| compound | symmetry | case | expt. | theory | result |
|---|---|---|---|---|---|
| YScInN3 (yttrium scandium indium nitride) | Imm2 | (010) surface, 7.1 Å thick | - | HSE06 | calculated smallest direct gap 2.540 eV |
| Nb2CN | P3m1 | (11-20) surface, 9.8 Å thick | - | PBEsol | work function 3.9 eV |
| LaSi2NbO8 | I-4m2 | - | - | PBEsol | volume 12 Å³ per atom |
| Si3Ge2Sn | P3m1 | (11-20) surface, H-terminated 6.0 Å slab | - | PBEsol | ionization energy 4.7 eV |
| ZnSe (zinc selenide) | P4/nmm | - | ZnSe (cubic, F-43m): density = 5.262 g/cm³ (single crystal, 298 K) | PBE+D3(BJ) | lattice constant a 4.068 Å; lattice constant c 5.210 Å; density 5.559 g/cm³; mean distance to the nearest neighbour 2.516 Å; mean distance from Zn to its 4 nearest neighbours 2.516 Å |
| Si6CN7 | Pm | two dopants in close proximity | - | SevenNet-l3i5 (machine-learned potential) | interaction energy of the pair (negative for attraction) -0.282 eV |
| TiZrCN | P4mm | vanadium incorporated on the Zr sublattice (next to 5 C and 1 N), V doping level: 12.5% | - | PBEsol | density of states within about 0.4 eV of the Fermi level 0.291 states/eV per atom |
| Si5C | I-4m2 | - | - | PBEsol | density of states within about 0.2 eV of the Fermi level 0.063 states/eV per atom |
| zinc blende CdO | - | Ga incorporated on the Cd sublattice (Ga_Cd), substituted fraction x = 1/16 | - | PBEsol+D3 | calculated gap between filled and empty levels 0.000 eV |
| 1T-TiSe2 | - | ultrathin sheet, 4L | TiSe2 (normal phase, 2 trilayers, P-3m1): band gap = 0.05 eV (few layers, film, 2 layers, 300 K, ARPES lineshape fitting) | r²SCAN+rVV10 | calculated band gap 0.0 eV |
| TaSTe | R3m | sheet, 2 layers | - | PBE+D3(BJ) | mean distance to the nearest neighbour 2.577 Å; height between the outermost atoms 9.779 Å; mean spacing of the layers 6.401 Å |
| LiRh2As (lithium rhodium arsenide) | Fm-3m | (110) surface, 6.2 Å thick | - | r2SCAN | mean distance to the nearest neighbour 2.486 Å; distance between the film's outermost nuclei 5.397 Å; shortest distance between two atoms 2.382 Å |
| SrPbGe2O6 | P4/mmm | - | - | MACE-MPA-0 (machine-learned potential) | shear modulus (Hill average) 99.73 GPa; Young's modulus (Hill average) 248.5 GPa; elastic constant C11 323.1 GPa; elastic constant C12 51.76 GPa; elastic constant C13 118.9 GPa; elastic constant C33 242.4 GPa |
| MgZnSe2 | - | (11-20) film, about 8 Å thick ({110} on the underlying cubic axes) | - | PBEsol | electron affinity 3.7 eV |
| NbWO4 | - | (010) film, about 11 Å thick ({110} on the underlying tetragonal axes), with S for the outermost O | - | PBE | density of states within about 0.2 eV of the Fermi level 0.511 states/eV per atom |
| rhombohedral Bi | R-3m | - | a = 4.546, c = 11.862 Å (hexagonal axes, 298 K, asymmetric X-ray film method), density = 9.8 g/cm³ (native bismuth) | PBEsol | lattice constant a 4.527 Å; lattice constant c 11.64 Å; density 10.08 g/cm³; mean distance to the nearest neighbour 3.080 Å; shortest distance between two atoms 3.080 Å |